{"formula": "KIrS2", "sg": "R3m", "xc": "GGA-PBEsol", "volume [Å³ per atom]": 19.7}
{"formula": "Cs2Ru4AsP3", "sg": "Amm2", "xc": "SevenNet-0 (machine-learned potential)", "volume [Å³ per atom]": 23.7}
{"formula": "3R-La₂Ni₇", "xc": "GGA-PBEsol", "volume [Å³ per atom]": 14.3, "observed": "La2Ni7 (P63/mmc): volume 15.12 Å³/atom (diffraction)"}
{"formula": "triclinic CdHgMg₂Se₃Te", "sg": "P1, triclinic", "xc": "r²SCAN", "volume [Å³ per atom]": 29.3}
{"formula": "tetragonal HfMg₂Zn₃", "sg": "P4/mmm, tetragonal", "xc": "r²SCAN", "volume [Å³ per atom]": 17.3}
{"formula": "rhombohedral Al₄As₃GaP₂", "sg": "R3m, rhombohedral", "xc": "r²SCAN", "volume [Å³ per atom]": 21.9}
{"formula": "In4Cu4Bi3Sb", "sg": "P-43m", "xc": "PET-OMat-S (machine-learned potential)", "volume [Å³ per atom]": 24.1}
{"formula": "monoclinic CsTe₂Ti", "sg": "C2/c, monoclinic", "xc": "PBE0", "volume [Å³ per atom]": 43.2}
{"formula": "CdHfF6", "sg": "Fm-3m", "xc": "PET-OMAD-S+D3(BJ) (machine-learned potential)", "volume [Å³ per atom]": 18.5}
{"formula": "SbSeCl", "sg": "P63mc", "xc": "DFT-LDA", "volume [Å³ per atom]": 26.1}
{"formula": "Y3RhAl3Sn2", "sg": "P-62m", "xc": "SevenNet-0 (machine-learned potential)", "volume [Å³ per atom]": 22.0}
{"formula": "monoclinic AlAuCuInTe₄", "sg": "C2, monoclinic", "xc": "LC-ωPBE", "volume [Å³ per atom]": 28.9}
{"formula": "monoclinic Fe₃Ni₂Pd₂Pt₂", "sg": "Cm, monoclinic", "xc": "SevenNet-0 (machine-learned potential)", "remark": "doubtful: it relaxed to a cell whose proportions differ from the given one's by over 8%", "volume [Å³ per atom]": 13.2}
{"formula": "Ga2Al2PSb3", "sg": "Pmm2", "xc": "HSEsol", "volume [Å³ per atom]": 26.1}
{"formula": "monoclinic Li₂Na₂O₄Pt", "sg": "Cm, monoclinic", "xc": "GGA-PBEsol", "volume [Å³ per atom]": 11.9}
{"formula": "orthorhombic Ga₂MgPd₅", "sg": "Fmmm, orthorhombic", "xc": "PET-OMat-S (machine-learned potential)", "volume [Å³ per atom]": 15.3}